compound; space group; case; theory; mean atomic volume [A^3/atom]; expt.
C15 ZrZn₂; -; -; LDA; 15.3; volume 16.86 Å³/atom (diffraction)
cubic barium zirconium oxide; -; -; PET-OMAD-S (machine-learned potential); 14.6; volume 14.73 Å³/atom (diffraction)
CdZn2Te3; C2221; +1.5% biaxial strain in the (100) plane; revPBE+D3; 31.3; -
Cu₂ZnSnO₄; P3̄m1, #164; at 8 GPa; rigid-ion Morse (force field); 12.4; -
silicon(IV) oxide; P6₂22, #180; +0.5% uniaxial strain along [0001]; PBE+D3; 13.8; unstrained SiO2 (P6222): volume 13.23 Å³/atom (diffraction)
ordered CoNiSi₀.₅Ge₀.₅; Pm, #6; +0.75% uniaxial strain along [001]; PBE; 11.4; -
Cd₂ZnTe₃; Imm2, #44; -; PBEsol; 31.9; -
CoNiAl₂; Pm, #6; -; PET-OMat-S (machine-learned potential); 11.8; -